Pb₂Sb₃O₉Br [No. 147] by r2SCAN+rVV10 -> average volume per atom 16.7 Å³ per atom
MnLaSb₂ [No. 129] by r2SCAN (remark: the magnetic order is undecided) -> magnetic moment per atom 0.00 Bohr magnetons per atom
Rb₂Sr₂GeNb₂O₁₀ [No. 68] by r2SCAN -> magnetic moment per atom 0.00 Bohr magnetons per atom
SnBaLi₂S₄ [No. 121] by HSE06 -> calculated band gap Eg 3.58 eV; vs measured: band gap = 3.07 eV (powder)
In₃LuO₆ [No. 1] by r2SCAN -> magnetic moment per atom 0.00 Bohr magnetons per atom
(112̄0)-oriented RhPr₃Te₄ surface [No. 160] by r2SCAN+rVV10 -> surface formation energy 0.66 J m-2
Tl2ReTc3O16 [P1] by r2SCAN+rVV10 -> formation energy from the elements -1.40 eV per atom
Cu₃RhMg₂ [No. 194] by r2SCAN -> shear modulus 41 GPa, Young's modulus E 110 GPa